First-principles data

Experimentally, unstrained WC (P-6m2) has a volume of 10.32 Å³/atom (diffraction). When hexagonal WC (space group P-6m2) (-3% biaxial strain in the (11-20) plane) is calculated with r²SCAN+SOC, the volume is 10.0 Å³/atom.

We ran optB88-vdW on cubic CsPd2H (space group Fd-3m) and found that its volume is 19.0 Å³/atom.

When rhombohedral Pb7S3Se4 (space group R3m) is calculated with PBEsol0, the volume is 27.2 Å³/atom.

When monoclinic MgZn3S2Se2 (space group Pm) is calculated with HISS, the volume is 21.9 Å³/atom.

We ran Stillinger-Weber (force field) on monoclinic ZnCd3SSe2Te (space group Cm) (uniaxially strained by +2% along [010]) and found that its volume is 27.2 Å³/atom.

When tetragonal LiCdPS4 (space group I-4) is calculated with BEEF-vdW, the volume is 24.2 Å³/atom.

When Rb2BiSbO4 (space group C2) is calculated with r²SCAN, the volume is 21.2 Å³/atom.

We ran LDA on rhombohedral BaPdSn2 (space group R-3m) and found that its volume is 26.9 Å³/atom.

When YTiRu2 (space group P4/mmm) is calculated with LDA, the volume is 16.1 Å³/atom.

We ran LDA on monoclinic zinc hexafluorotitanate (space group C2/m) and found that its volume is 12.8 Å³/atom.

We ran PET-OMAD-S (machine-learned potential) on BaAgGe3 (space group I4mm) and found that its volume is 22.4 Å³/atom.

We ran PET-OMat-S (machine-learned potential) on wurtzite BeSe (space group P63mc) (+3% biaxial strain in the (11-20) plane) and found that its volume is 18.2 Å³/atom.